Simulation summary

Q: What does PBEsol give for rhombohedral B₅PAs₄ (R3m)?
A: The hole mass (harmonic mean over directions) is 0.242 m_e.

Q: What does sX-LDA give for AgGa2PSe2 (I-4m2)?
A: The calculated band gap is 1.09 eV.

Task: estimate the LAK result for monoclinic MgGa (C2/m) (+1.6% [001] uniaxial strain, lateral dimensions fixed).
Answer: density of states within about 0.2 eV of the Fermi level 0.351 states/eV per atom and mean Fermi velocity 11.37 10⁵ m/s

Q: What does DD-r²SCANH give for triclinic C₃F₆ (P-1) (P = 4 GPa)?
A: The calculated band gap is 9.40 eV.

Q: What does vdW-DF-cx give for tetragonal LaYTi₂O₆ (P4/mmm) (constrained to the LaYSc₂O₆ lattice)?
A: The calculated band gap is 0.00 eV.

Q: What does r2SCAN give for tetragonal ordered RhIn₀.₂₅Al₀.₇₅ (P4/mmm) ((001) biaxial strain, ε = -1%)?
A: The density of states within about 0.2 eV of the Fermi level is 0.301 states/eV per atom, the energy relative to the unstrained cell is 0.770 meV/atom and the mean in-plane stress, positive in tension is -1.083 GPa.

Task: estimate the HSEsol result for trigonal CsLiAg₄Bi₂ (P3m1).
Answer: calculated band gap 0.00 eV

Task: estimate the PBEsol result for tetragonal TiCoCu (I4mm) ((001) biaxial strain, ε = +0.8%).
Answer: volume 12.4 Å³ per atom

Q: What does r2SCAN give for rhombohedral MgLa₂TaO₆ (R-3)?
A: The volume is 12.7 Å³ per atom.

Task: estimate the PBEsol result for rhombohedral In₂Al₃AsSb₄ (R3m).
Answer: formation energy -0.12 eV per atom

Q: What does PBEsol give for In4Hf2PbO12 (P1) (remark: doubtful)?
A: The hole mass (harmonic mean over directions) is 2.267 m_e.

Q: What does AM05 give for monoclinic La₆Bi₃PSe₂ (C2/m)?
A: The density of states within about 0.4 eV of the Fermi level is 0.408 states/eV per atom.

Q: What does PBEsol give for tetragonal Cu₄AgAl₅ (P4/mmm) (remark: without LO-TO splitting)?
A: The highest zone-center phonon is 281 cm⁻¹.

Q: What does PBEsol give for orthorhombic Cr₂TaMoC₄ (Pmm2) (ε_[010] = +1.5%, uniaxial)?
A: The volume is 9.5 Å³ per atom.

Task: estimate the HSE06 result for monoclinic SrTaH₇ (P2₁/m) (P = 3 GPa).
Answer: calculated smallest direct gap 2.470 eV

Task: estimate the PET-OMat-S (machine-learned potential) result for rhombohedral Sc₄PtCu₂Ga (R-3m).
Answer: lowest optical phonon at the zone centre (negative if imaginary) 57.04 cm⁻¹

Task: estimate the PBEsol result for trigonal NaPtO₆I (P312).
Answer: bulk modulus 63 GPa

Task: estimate the SevenNet-l3i5 (machine-learned potential) result for hexagonal PdCu₆Ge (P-6m2).
Answer: shear modulus (Hill average) 34.16 GPa, Young's modulus (Hill average) 94.99 GPa, elastic constant C11 191.3 GPa, elastic constant C12 132.5 GPa, elastic constant C13 111.2 GPa and elastic constant C33 209.1 GPa

Task: estimate the HSE06+D3 result for α-carbon monoxide (ε_[001] = -1.2%, uniaxial) (remark: doubtful: the cell may not be fully relaxed).
Answer: density 1.030 g/cm³
In experiments on unstrained CO (α, P213), the density is 1.028 g/cm³ (21 K).

Q: What does rev-vdW-DF2 give for monoclinic Bi₃SbSeTe₅ (Pm) ((001) biaxial strain, ε = +0.5%)?
A: The energy relative to the unstrained cell is 0.314 meV/atom and the mean in-plane stress, positive in tension is 0.313 GPa.

Task: estimate the PBEsol result for a two-dimensional (2D) nanosheet of ordered ZrS₀.₅Se₁.₅.
Answer: ionization energy 5.62 eV

Q: What does GFN1-xTB (tight binding) give for monoclinic dimolybdenum trisulfide (Mo₂S₃) (P2₁/m) (remark: doubtful: it relaxed to a cell whose proportions differ from the given one's by over 8%)?
A: The volume is 18.7 Å³ per atom.
When it is measured, the volume is 16.48 Å³/atom (diffraction).

Q: What does PBEsol give for hexagonal vanadium diboride ((0001) biaxial strain, ε = -1.6%)?
A: The density of states within about 0.2 eV of the Fermi level is 0.398 states/eV per atom, the mean Fermi velocity is 5.012 10⁵ m/s, the energy relative to the unstrained cell is 9.586 meV/atom and the mean in-plane stress, positive in tension is -13.06 GPa.

Task: estimate the HSE06 result for hexagonal platinum monosulfide (PtS) (P6₃mc) (remark: doubtful: it includes the strain energy of another functional's geometry).
Answer: formation energy 0.04 eV per atom
In the lab, PtS (cooperite, P42/mmc) shows a formation enthalpy of -0.42714 eV/atom (298.15 K).

Q: What does r²SCAN+D3(BJ)-ATM give for Hf2Nb3Te4 (Cm)?
A: The density of states within about 0.2 eV of the Fermi level is 0.392 states/eV per atom.

Q: What does PBEsol give for orthorhombic V₃PbC (Cmcm) (constrained to the V₃GeC lattice)?
A: The density of states within about 0.2 eV of the Fermi level is 0.697 states/eV per atom.

Q: What does rev-vdW-DF2 give for trigonal Pb₃Cl₂Br₄ (P-3m1) (remark: doubtful: it relaxed to a cell whose proportions differ from the given one's by over 8%)?
A: The electron effective mass is 0.51 electron masses.

Q: What does PBEsol give for trigonal KMgIrCl₆ (P312)?
A: The bulk modulus is 20 GPa.

Task: estimate the r2SCAN result for monoclinic CaPb₃Ge₂O₈ (C2) (ε_[010] = +0.5%, uniaxial).
Answer: energy relative to the unstrained cell 0.127 meV/atom and uniaxial stress, positive in tension 0.533 GPa

Q: What does r²SCAN+SOC give for cubic ScPtCuTl (F-43m)?
A: The volume is 17.3 Å³ per atom.

Task: estimate the HSE06+D3(BJ) result for triclinic niobium pentaiodide (NbI₅) (P-1) (P = 2 GPa).
Answer: electron effective mass 1.28 electron masses

Task: estimate the PBEsol result for tetragonal InGa₂ (I4/mmm) (remark: doubtful: the k-mesh, or the interpolation on it, may be too coarse).
Answer: density of states within about 0.2 eV of the Fermi level 0.373 states/eV per atom and mean Fermi velocity 11.91 10⁵ m/s